[rev-vdW-DF2] Li4NCl in R-3m, no. 166: computed minimum direct band gap = 1.822 eV
[LDA] Ba2AlTaO6 in P4/mmm, no. 123: computed bandgap = 0.78 eV
[optB86b-vdW] Ti5MoSi2 in P-4m2, no. 115: computed bandgap = 0.00 eV
[PBEsol] Al3B2As5 in Imm2 (remark: without LO-TO splitting): highest optical phonon frequency at Γ = 602 1/cm
[PBEsol] CaIrRh in Imma, no. 74 (remark: without LO-TO splitting): highest optical phonon frequency at Γ = 252 1/cm
[LDA] LaNiMnGe2 in F222: net magnetization = 0.60 μB/atom
[PBEsol] rutile-type CaBr2 in P42/mnm, no. 136: computed minimum direct band gap = 4.354 eV
[PET-OMat-S (machine-learned potential)] SrFeCoSi2 in I-4m2, no. 119, (001) biaxial strain, ε = +0.75% (remark: without LO-TO splitting): highest optical phonon frequency at Γ = 398 1/cm
[LDA] WAg2Cu in I4/mmm, no. 139: V/N = 14.7 Å³/atom
[PBEsol] HfTi2ZrN4 in P3m1, no. 156: compression modulus = 276 GPa
[optB88-vdW] SbP3 in P1, no. 1: V/N = 23.1 Å³/atom
[r2SCAN] Ni2Si in P-62m, no. 189: V/N = 10.7 Å³/atom [experimental value: Ni2Si (P63/mmc): volume = 10.51 Å³/atom (diffraction)]
[r2SCAN] LaGaSi in C2/m, no. 12: V/N = 22.4 Å³/atom
[HISS] HfAu4Al3 in P4/mmm, no. 123: density of states within about 0.2 eV of the Fermi energy = 0.198 states/eV per atom
[N12] antiperovskite Sr3SnO in Pm-3m, -2.4% biaxial strain in the (001) plane: lowest optical phonon frequency at Γ (imaginary shown as negative) = 86.27 1/cm
[PBEsol] Rb2ZrF4Cl2 in C2/m, no. 12, constrained to the Rb2TiF4Cl2 lattice (remark: without LO-TO splitting): highest optical phonon frequency at Γ = 560 1/cm
[r²SCAN+SOC] ZrSc7Bi4 in I-42m, no. 121: V/N = 24.4 Å³/atom
[GW (G0W0@r²SCAN)] CdMn2TiO6 in R3, no. 146, constrained to the CdMn2SnO6 lattice: computed bandgap = 2.22 eV
[RPA@r²SCAN] ScGe2SbSe4S in Cm: ΔE_f = -0.64 eV atom⁻¹
[PBEsol] CsScTe2 in R-3m, no. 166 (remark: without LO-TO splitting): highest optical phonon frequency at Γ = 233 1/cm
[r²SCAN+rVV10] AgNi2In in P63/mmc: V/N = 14.9 Å³/atom
[r²SCAN+D3(BJ)] BiIn2SbTe6 in Cm, +6.75% shear strain between [100] and [010]: E_strain = 3.973 meV per atom, shear stress τ = 0.555 GPa
[PBEsol] CuBiOTe in P4/nmm, no. 129: lowest optical phonon frequency at Γ (imaginary shown as negative) = 48.36 1/cm
[PET-OMAD-S (machine-learned potential)] InAuSb2 in Cmmm, no. 65: lowest optical phonon frequency at Γ (imaginary shown as negative) = 48.68 1/cm
[PBEsol] RbAlSe2 in I4/mcm, no. 140: lowest optical phonon frequency at Γ (imaginary shown as negative) = 57.12 1/cm, ε_∞ (isotropic average) = 4.926, Tr(κ_L)/3 at 300 K = 2.364 W m⁻¹ K⁻¹, κ_ph(300 K) perpendicular to the c axis = 1.029 W m⁻¹ K⁻¹, lattice thermal conductivity κ_L along c at 300 K = 5.034 W m⁻¹ K⁻¹, orientation-averaged phonon thermal conductivity at 300 K for isotopically pure material = 2.393 W m⁻¹ K⁻¹
[rVV10] WZrS2Se2 in P3m1: V/N = 22.0 Å³/atom
[HSE06] Rb2Li2CaZnSe4 in C222, no. 21: computed bandgap = 3.04 eV
[SevenNet-l3i5 (machine-learned potential)] Cd5OSe4 in I-4m2, no. 119: C44 = 19.10 GPa, ν_VRH = 0.371, speed of sound (longitudinal, polycrystalline) = 3.558 km/s, polycrystalline transverse sound velocity = 1.611 km/s, θ_D^el = 180.9 K
[r²SCAN+D3(BJ)] F in Fmmm, no. 69, under 3 GPa: lowest optical phonon frequency at Γ (imaginary shown as negative) = -86.19 1/cm
[r²SCAN+SOC] Zr5Zn in P4/mmm, no. 123: density of states within about 0.2 eV of the Fermi energy = 1.232 states/eV per atom
[r²SCAN+rVV10] Co2PdAl3 in P4/mmm, no. 123: computed bandgap = 0.00 eV
[BEEF-vdW] KGaSn in P63/mmc, no. 194: ΔE_f = -0.23 eV atom⁻¹